Calculated properties

1. SrPbS2 (P4/mmm): r2SCAN+rVV10 computed band-gap energy 1.13 eV
2. CsGaSe2-mC16 (C2/c): G0W0 with spin-orbit coupling computed band-gap energy 4.35 eV
3. Li4TcO5 (I4/m): HSE06 computed band-gap energy 0.00 eV
4. sodium copper tin telluride (NaCuSn₄Te₅) (No. 82): HSE06 computed band-gap energy 0.74 eV
5. cesium cobalt niobium selenide (CsCo₂NbSe₆) (No. 5): HSE06 computed band-gap energy 0.91 eV
6. defect chalcopyrite HgGa2S4 (I-4): HSE06 computed band-gap energy 2.65 eV [expt.: band gap = 2.84 eV (defect chalcopyrite, 298 K)]
7. cubic BaSnO₃, start: r²SCAN: GW (G₀W₀@r2SCAN) computed band-gap energy 3.11 eV [expt.: band gap = 3.1 eV (perovskite)]
8. sodium iridium sulfide (NaIrS₂) (No. 194): HSE06 computed band-gap energy 2.02 eV
9. TaSbO4 (Pna21): DD-r2SCANH with spin-orbit coupling computed band-gap energy 4.67 eV [expt.: band gap = 3.7 eV (powder, diffuse reflectance)]
10. NaMg4AlP4 (C2/m): HSE06 computed band-gap energy 1.47 eV
11. Ba₄O₃(O₂) (No. 6): r2SCAN computed band-gap energy 2.58 eV
12. strontium gallium telluride (SrGa₂Te₄) (No. 97): HSE06 computed band-gap energy 1.01 eV [expt.: SrGa2Te4 (I4/mcm): band gap = 0.93 eV (powder, 295 K, diffuse reflectance)]
13. Cs₂KSbF₆ (No. 146): HSE06 computed band-gap energy 5.72 eV
14. vanadium oxide (V₂O₅) (No. 26): GW (G₀W₀@r2SCAN) computed band-gap energy 3.13 eV [expt.: V2O5 (orthorhombic Pmmn): optical gap = 2.08 eV (powder, 300 K, UV-vis diffuse reflectance)]
15. mercury fluoride (HgF) (No. 139): HSE06 computed band-gap energy 2.16 eV
16. potassium copper gallium phosphide (K₂CuGaP₂) (No. 62): r2SCAN+rVV10 computed band-gap energy 0.23 eV
17. TaCO₄ (No. 65): r2SCAN+D4 computed band-gap energy 3.37 eV
18. AgZnScSe3 (R3m): HSE06 computed band-gap energy 1.46 eV
19. Sr(HF₂)F (No. 129): HSE06 computed band-gap energy 9.32 eV
20. KSnSiH (No. 156): HSE06 computed band-gap energy 1.71 eV
21. thulium silver sulfide (TmAgS₂) (No. 51): r2SCAN+rVV10 (remark: 4f levels left out) computed band-gap energy 1.49 eV
22. full-Heusler Ba₂AuSb: HSE06 computed band-gap energy 0.98 eV
23. sodium magnesium tin sulfide (Na₂MgSnS₄) (No. 10): HSE06 computed band-gap energy 1.63 eV
24. sodium titanium nitride (NaTi₂N₃) (No. 63): r2SCAN computed band-gap energy 0.26 eV